Simulation summary

the potassium zinc selenide K6ZnSe4 [P6_3mc, no. 186] was studied in GGA-PBE, where its formation energy equals -1.09 eV/atom.

the scandium iron gallium germanide Sc2Fe12GaGe11 [P-6m2, no. 187] was studied in GGA-PBE, where its magnetic moment equals 0.00 μB/atom.

ordered CdS0.5Se0.5 [P3m1, no. 156] (+0.75% uniaxial strain along [0001]) was studied in GGA-PBE, where its lattice constant a equals 4.281 Å, its lattice constant c equals 7.059 Å, its density equals 4.978 g/cm³, its mean distance to the nearest neighbour equals 2.603 Å, its shortest distance from Se to its first shell of neighbours equals 2.660 Å and its longest distance from Se to its first shell of neighbours equals 2.696 Å.

cubic perovskite BaTiO3 (-1.2% biaxial strain in the (111) plane) was studied in rSCAN, where its volume equals 12.6 Å³/atom. As measured, unstrained BaTiO3 (Pm-3m) has a volume of 12.86 Å³/atom (diffraction).

Within DFT-LDA, the bismuth vanadium telluride BiVTe4 [P-6m2, no. 187] is found to have a magnetic moment of 0.13 μB/atom.

Ga2S2Te [I41md] (+2.4% biaxial strain in the (001) plane) was studied in HSE06@PBE, where its computed smallest direct gap equals 3.077 eV.

Within GGA-PBE, CdSe [Fm-3m] is found to have a volume of 23.5 Å³/atom. When CdSe (P63mc) is measured, the volume is 28.05 Å³/atom (diffraction).

Within r2SCAN+D3(BJ), AlBN2 [Pmm2] (at 3 GPa) is found to have a lattice constant a of 2.736 Å, a lattice constant b of 6.367 Å, a lattice constant c of 9.911 Å, a density of 2.532 g/cm³, a mean distance to the nearest neighbour of 1.538 Å and a shortest distance from B to its first shell of neighbours of 1.411 Å.

zinc-blende AlSb was studied in GGA-PBE, where its formation energy equals -0.18 eV/atom. Measurements on it find a formation enthalpy of -50.2 kJ/mol (cubic, 298 K).

Within GGA-PBE, GeTi2O6 [C222, no. 21] is found to have a density of 2.519 g/cm³, a mean distance to the nearest neighbour of 1.791 Å, a lattice constant a of 5.708 Å, a lattice constant b of 9.792 Å, a lattice constant c of 6.235 Å and a mean distance from the Ti site to its 4 nearest neighbours of 1.818 Å.

Within GGA-PBE, FePd intermetallic [R-3m, no. 166] is found to have a density of states within about 0.2 eV of the Fermi level of 0.946 states/eV per atom, a mean Fermi velocity of 3.637 10⁵ m/s, a spin polarisation near the Fermi level of -70.41 % and a largest spin moment on one atom of 3.014 μB. In experiments on FePd (CuAu type, P4/mmm), the ordered moment is 2.9 μB (for Fe, ordered state).

Within SevenNet-0 (machine-learned potential), NbMn2Al intermetallic [Fm-3m, no. 225] (+1% biaxial strain in the (001) plane, other dimensions held) is found to have an energy relative to the unstrained cell of 3.765 meV/atom and a mean in-plane stress, positive in tension of 4.031 GPa.

Ga2BAs3 [P3m1, no. 156] (-1% biaxial strain in the (0001) plane) was studied in GGA-PBE, where its lattice constant a equals 3.824 Å, its lattice constant c equals 9.600 Å, its density equals 5.121 g/cm³, its mean distance to the nearest neighbour equals 2.281 Å, its shortest distance from As to its first shell of neighbours equals 2.081 Å and its longest distance from As to its first shell of neighbours equals 2.487 Å.

BiGaTe2H2 [Pmm2, no. 25] was studied in PET-MAD-S 1.6 (machine-learned potential), where its volume equals 22.7 Å³/atom.

Within DFT-LDA, Fe2CoNi intermetallic [P2/m, no. 10] (+1% uniaxial strain along [010]) is found to have a magnetic moment of 1.93 μB/atom.

magnesite (MgCO3) (+3% biaxial strain in the (0001) plane) was studied in GGA-PBE, where its static dielectric constant equals 8.0. In the lab, unstrained MgCO3 (R-3c) shows a static permittivity of 8.1 (298 K).

the strontium bismuth copper sulfide SrBiCuS3 [Cmcm, no. 63] was studied in BLYP (remark: doubtful), where its electron effective mass equals 0.36 m_e.

Within MS2, ordered In0.25Ga0.75P [R3m, no. 160] (+3% biaxial strain in the (0001) plane) is found to have a hole mass (harmonic mean over directions) of 0.295 m_e.

Li2Ga intermetallic [P-62m, no. 189] was studied in DFT-LDA, where its volume equals 14.8 Å³/atom. Experimentally, Li2Ga (Cmcm) has a volume of 15.83 Å³/atom (diffraction).

Within r²SCAN, Mg2SnSiN4 [C2, no. 5] (+3.6% biaxial strain in the (001) plane) is found to have a lattice constant a of 10.43 Å, a lattice constant b of 4.871 Å, a lattice constant c of 8.979 Å, a density of 4.128 g/cm³, a mean distance to the nearest neighbour of 1.913 Å and a shortest distance from Mg to its first shell of neighbours of 2.095 Å.

Within GGA-PBE, Si5NbC3N3 [P3m1, no. 156] is found to have a density of 4.185 g/cm³, a mean distance to the nearest neighbour of 1.931 Å, a lattice constant a of 2.896 Å, a lattice constant c of 17.01 Å and a mean distance from the Si site to its 6 nearest neighbours of 2.128 Å.

Ta3VO10 [Pm] (at 8 GPa) was studied in GGA-PBEsol, where its hole mass (harmonic mean over directions) equals 1.895 m_e.

the niobium vanadium oxide NbVO5 [Cm, no. 8] (+1.6% biaxial strain in the (001) plane) was studied in PET-OMat-S (machine-learned potential), where its volume equals 14.0 Å³/atom.

the sodium copper iodide Na3CuI4 [P-43m, no. 215] was studied in GGA-PBE, where its volume equals 40.6 Å³/atom.

the gallium aluminum phosphide GaAl5P6 [Cm, no. 8] (+1% biaxial strain in the (100) plane) was studied in GFN1-xTB (tight binding), where its energy relative to the unstrained cell equals 1.352 meV/atom and its mean in-plane stress, positive in tension equals 0.980 GPa.

Within GGA-PBEsol, Ge3C [P-4m2] is found to have a formation energy of 0.53 eV/atom.

BaAl2ZrO6 [P21/m] was studied in GGA-PBEsol, where its electron effective mass equals 0.66 m_e.

MoPF [P-6m2, no. 187] was studied in rev-vdW-DF2, where its lattice constant a equals 2.844 Å, its lattice constant c equals 12.74 Å, its density equals 5.432 g/cm³ and its mean distance to the nearest neighbour equals 2.384 Å.

Mg2WGeO6 [R3, no. 146] was studied in PET-OMat-S (machine-learned potential) (remark: without LO-TO splitting), where its highest zone-center phonon equals 747 cm-1.

ordered Mg0.5Zn0.5O [P3m1, no. 156] (+2% uniaxial strain along [0001], other dimensions held) was studied in GGA-PBE, where its electron effective mass equals 0.26 m_e.

Within MACE-MPA-0 (machine-learned potential), Cd2Hg2S3Se [R3m, no. 160] is found to have a volume of 27.7 Å³/atom.

A 2D sheet of Nb2Mo2S5Se3 (+1% biaxial strain in its plane) was studied in GGA-PBE, where its mean distance to the nearest neighbour equals 2.469 Å, its height between the outermost atoms equals 3.447 Å, its shortest distance from Mo to its first shell of neighbours equals 2.419 Å and its longest distance from Mo to its first shell of neighbours equals 2.575 Å.